{"compound": "rhombohedral SnZrS₂", "space_group": "#166", "system": "at 1 GPa", "method": "LDA", "average volume per atom [Å³ per atom]": 20.8}
{"compound": "trigonal ordered GaTe₀.₇₅Se₀.₂₅", "space_group": "#156", "system": "+2.25% (0001) biaxial strain", "method": "PET-OMAD-S+D3(BJ) (machine-learned potential)", "average volume per atom [Å³ per atom]": 27.5}
{"compound": "SnSiGe2", "space_group": "Pm", "system": "-1.5% biaxial strain in the (100) plane", "method": "PBE", "average volume per atom [Å³ per atom]": 25.2}
{"compound": "fcc Cu", "lab value": "volume 11.58 Å³/atom (diffraction)", "method": "PBE+rVV10L", "average volume per atom [Å³ per atom]": 11.8}
{"compound": "rhombohedral NaYbS₂", "space_group": "#166", "system": "uniaxially strained by +1% along [0001]", "lab value": "unstrained NaYbS2 (R-3m): volume 21.68 Å³/atom (293 K, diffraction)", "method": "SevenNet-0+D3(BJ) (machine-learned potential)", "average volume per atom [Å³ per atom]": 22.0}
{"compound": "rhombohedral Sb", "lab value": "volume 29.99 Å³/atom (78 K, diffraction)", "method": "LDA", "average volume per atom [Å³ per atom]": 29.7}
{"compound": "trigonal HfZrSi₄N₆", "space_group": "#156", "method": "PET-OMat-S (machine-learned potential)", "average volume per atom [Å³ per atom]": 10.6}
{"compound": "trigonal Co₃Ni₂Ru", "space_group": "#164", "method": "rev-vdW-DF2", "average volume per atom [Å³ per atom]": 11.3}
{"compound": "cubic TiS2", "space_group": "Fd-3m", "system": "at 6 GPa", "lab value": "TiS2 (C2/m) at ambient pressure: volume 39.12 Å³/atom (diffraction)", "method": "PBE", "average volume per atom [Å³ per atom]": 17.8}
{"compound": "monoclinic CoPt₂NiGe₄", "space_group": "#6", "method": "MACE-MPA-0 (machine-learned potential)", "average volume per atom [Å³ per atom]": 15.2}
{"compound": "monoclinic GeHf₃O₈", "space_group": "#12", "method": "r2SCAN", "average volume per atom [Å³ per atom]": 11.7}
{"compound": "monoclinic NaBiO₂", "space_group": "#15", "system": "uniaxially strained by +1.5% along [001]", "lab value": "unstrained NaBiO2 (C2/c): volume 15.60 Å³/atom (diffraction)", "method": "PBE", "average volume per atom [Å³ per atom]": 16.2}
{"compound": "Mg2SnS4", "space_group": "Pnma", "system": "+1.2% uniaxial strain along [010]", "method": "MACE-MPA-0 (machine-learned potential)", "average volume per atom [Å³ per atom]": 22.3}
{"compound": "fluorite CaF₂", "lab value": "volume 13.59 Å³/atom (diffraction)", "method": "r2SCAN", "average volume per atom [Å³ per atom]": 13.4}
{"compound": "Mg3Se2Te", "space_group": "P-3m1", "method": "PBE", "average volume per atom [Å³ per atom]": 22.7}
{"compound": "cubic FeNi₂O₄", "space_group": "#227", "system": "+0.5% (001) biaxial strain", "method": "PBE", "remark": "doubtful", "average volume per atom [Å³ per atom]": 9.5}
{"compound": "orthorhombic Nb₃Ru₂Al₇", "space_group": "#69", "system": "-1.5% (100) biaxial strain", "method": "r2SCAN", "average volume per atom [Å³ per atom]": 15.1}
{"compound": "Ta2TiVC4", "space_group": "P2/m", "method": "PBEsol", "average volume per atom [Å³ per atom]": 10.2}
{"compound": "spinel Co₃S₄", "system": "-2% (001) biaxial strain", "lab value": "unstrained Co3S4 (Fd-3m): volume 14.84 Å³/atom (diffraction)", "method": "PET-MAD-S 1.6 (machine-learned potential)", "average volume per atom [Å³ per atom]": 13.7}
{"compound": "monoclinic Ga₃AlPBi₃", "space_group": "#8", "method": "PET-OMAD-S (machine-learned potential)", "average volume per atom [Å³ per atom]": 28.4}
{"compound": "Cs2CuNbSe4", "space_group": "Fddd", "lab value": "volume 33.39 Å³/atom (293 K, diffraction)", "method": "PBEsol", "average volume per atom [Å³ per atom]": 32.5}
{"compound": "tetragonal WO3", "space_group": "P4/ncc", "system": "+3% uniaxial strain along [110]", "lab value": "unstrained WO3 (P4/ncc): volume 13.74 Å³/atom (diffraction)", "method": "CHGNet 0.3.0 (machine-learned potential)", "average volume per atom [Å³ per atom]": 14.8}
{"compound": "rhombohedral PbSnSe₃", "space_group": "#160", "method": "r2SCAN+rVV10", "average volume per atom [Å³ per atom]": 27.5}
{"compound": "monoclinic Na₂H₂SbI", "space_group": "#6", "method": "MACE-MPA-0 (machine-learned potential)", "remark": "doubtful: it relaxed to a cell whose proportions differ from the given one's by over 8%", "average volume per atom [Å³ per atom]": 24.9}